PBE gives rock-salt CdO (remark: doubtful) an electronic DOS in a window of about ±0.2 eV centered on the Fermi energy of 0.045 states/eV per atom. rev-vdW-DF2 gives hexagonal Ag$_{2}$In [P6$_{3}$/mmc] an electronic DOS in a window of about ±0.2 eV centered on the Fermi energy of 0.252 states/eV per atom. r2SCAN predicts that SrCaCo2O4 [I4/mmm] has an electronic DOS in a window of about ±0.2 eV centered on the Fermi energy of 0.608 states/eV per atom, a DOS spin polarization near E$_{F}$ of -81.81 % and a largest local magnetic moment (spin contribution) of 2.069 Bohr magnetons. rev-vdW-DF2 gives TiNbAlC [P-6m2] (+0.8% biaxial strain in the (0001) plane) an electronic DOS in a window of about ±0.2 eV centered on the Fermi energy of 0.350 states/eV per atom, a strain-induced change in total energy of 1.984 meV/atom and an average of the two in-plane principal stresses (tension taken as positive) of 2.637 GPa. revTPSS predicts that trigonal PtNiSi [P3m1] has an electronic DOS in a window of about ±0.2 eV centered on the Fermi energy of 0.396 states/eV per atom. As measured, FeO (Fm-3m) has an ordered moment of 4.03 μB (for Fe, for the composition Fe₀.₉₉O, at 8 K, by neutron diffraction, on a powder). PBE gives FeO [C2/m] an electronic DOS in a window of about ±0.2 eV centered on the Fermi energy of 0.600 states/eV per atom, a DOS spin polarization near E$_{F}$ of -19.57 % and a largest local magnetic moment (spin contribution) of 3.224 Bohr magnetons. PBE predicts that MnFe2CoNi2 [P2/m] (+1.6% uniaxial strain along [010]) has an electronic DOS in a window of about ±0.2 eV centered on the Fermi energy of 0.714 states/eV per atom, a DOS spin polarization near E$_{F}$ of -45.30 %, a largest local magnetic moment (spin contribution) of 3.206 Bohr magnetons, a strain-induced change in total energy of 1.242 meV/atom and a uniaxial stress σ (positive in tension) of 2.044 GPa. In the lab, unstrained Pd3Fe (ordered AuCu3 type, Pm-3m) shows an ordered moment of 2.73 μB (for Fe). PBE predicts that Pd3Fe [Pm-3m] (on the lattice of Ni3Fe) has an electronic DOS in a window of about ±0.2 eV centered on the Fermi energy of 0.966 states/eV per atom, a Fermi-surface average of v$_{F}$ of 3.284 10⁵ m/s, a DOS spin polarization near E$_{F}$ of -48.20 % and a largest local magnetic moment (spin contribution) of 2.804 Bohr magnetons. r2SCAN predicts that tetragonal Be$_{3}$MnCoZn$_{3}$ [P$\bar{4}$m2] has an electronic DOS in a window of about ±0.2 eV centered on the Fermi energy of 0.401 states/eV per atom, a DOS spin polarization near E$_{F}$ of -19.95 % and a largest local magnetic moment (spin contribution) of 3.015 Bohr magnetons. PBE gives TaNb3Bi4 [Pmm2] (-2% uniaxial strain along [001]) an electronic DOS in a window of about ±0.2 eV centered on the Fermi energy of 0.293 states/eV per atom, a strain-induced change in total energy of 2.482 meV/atom and a uniaxial stress σ (positive in tension) of -1.738 GPa. PBEsol predicts that In2AsSb [R-3m] has an electronic DOS in a window of about ±0.2 eV centered on the Fermi energy of 0.544 states/eV per atom and a Fermi-surface average of v$_{F}$ of 7.947 10⁵ m/s. MS2 predicts that tetragonal TiVCu$_{3}$In$_{3}$ [P4mm] has an electronic DOS in a window of about ±0.2 eV centered on the Fermi energy of 0.711 states/eV per atom. LAK gives Si5C4Ge [R3m] (remark: doubtful) an electronic DOS in a window of about ±0.2 eV centered on the Fermi energy of 0.069 states/eV per atom. PBE predicts that MgPb [R-3m] has an electronic DOS in a window of about ±0.2 eV centered on the Fermi energy of 0.319 states/eV per atom and a Fermi-surface average of v$_{F}$ of 11.62 10⁵ m/s. vdW-DF-C09 gives Bi2RuScO6 [No. 123] (under 8 GPa pressure) an electronic DOS in a window of about ±0.2 eV centered on the Fermi energy of 0.461 states/eV per atom, a DOS spin polarization near E$_{F}$ of -11.98 % and a largest local magnetic moment (spin contribution) of 0.475 Bohr magnetons. LDA gives hexagonal NbWS$_{2}$Se$_{2}$ [P$\bar{6}$m2] (pressure: 2 GPa) an electronic DOS in a window of about ±0.2 eV centered on the Fermi energy of 0.495 states/eV per atom. optB88-vdW predicts that Fe2P-type Pd$_{2}$Si (pressure: 5 GPa) has an electronic DOS in a window of about ±0.2 eV centered on the Fermi energy of 0.219 states/eV per atom. r2SCAN predicts that trigonal IrTe$_{2}$ [P$\bar{3}$m1] ((11$\bar{2}$0) biaxial strain, ε = -0.75%) has an electronic DOS in a window of about ±0.2 eV centered on the Fermi energy of 0.538 states/eV per atom and a Fermi-surface average of v$_{F}$ of 6.091 10⁵ m/s. LDA predicts that hexagonal VW$_{2}$N$_{3}$ [P$\bar{6}$m2] has an electronic DOS in a window of about ±0.2 eV centered on the Fermi energy of 0.461 states/eV per atom. r2SCAN gives hexagonal WMo$_{2}$C$_{3}$ [P$\bar{6}$m2] (ε = +2% along [1$\bar{1}$00], all other strain components zero) an electronic DOS in a window of about ±0.2 eV centered on the Fermi energy of 0.190 states/eV per atom, a strain-induced change in total energy of 8.528 meV/atom and a uniaxial stress σ (positive in tension) of 12.93 GPa. PBEsol predicts that a sheet of MoReSe4 has an electronic DOS in a window of about ±0.2 eV centered on the Fermi energy of 0.490 states/eV per atom. LDA (VWN) gives monoclinic Ni$_{2}$InSb [P2$_{1}$] an electronic DOS in a window of about ±0.2 eV centered on the Fermi energy of 0.496 states/eV per atom. optB88-vdW gives rhombohedral Ta$_{4}$VC$_{5}$ [R$\bar{3}$m] an electronic DOS in a window of about ±0.2 eV centered on the Fermi energy of 0.400 states/eV per atom. MS2 predicts that orthorhombic VNbSe$_{4}$ [Cmmm] ((001)-plane biaxial strain: +2%, cell clamped out of plane) has an electronic DOS in a window of about ±0.2 eV centered on the Fermi energy of 0.522 states/eV per atom, a DOS spin polarization near E$_{F}$ of 50.26 % and a largest local magnetic moment (spin contribution) of 1.532 Bohr magnetons.